Compound  Space group  System  Method  Result  expt.
rocksalt tin monotelluride  Fm-3m, No. 225  under uniaxial strain of -2.4% in the [001] direction  PET-MAD-S 1.6 (machine-learned potential)  V/N 31.9 A^3/atom  unstrained SnTe (Fm-3m): volume = 31.45 Å³/atom (diffraction)
intermetallic Nb6Cu7  R-3m, No. 166  using the Nb6Pt7 cell parameters  DFT (PBEsol)  average DOS within approximately ±0.4 eV of the Fermi level 1.083 states/eV per atom; electron spin polarization in an energy window around EF -3.08 %; largest on-site spin moment 0.356 μB  -
intermetallic Ti5TaFe6  Immm, No. 71  -  r2SCAN meta-GGA  average DOS within approximately ±0.4 eV of the Fermi level 0.502 states/eV per atom; electron spin polarization in an energy window around EF 55.25 %; largest on-site spin moment 0.698 μB  -
CdI2-type SiS2  P-3m1  -  r2SCAN+D3(BJ)  median of the energy distribution of optical transitions 6.906 eV  -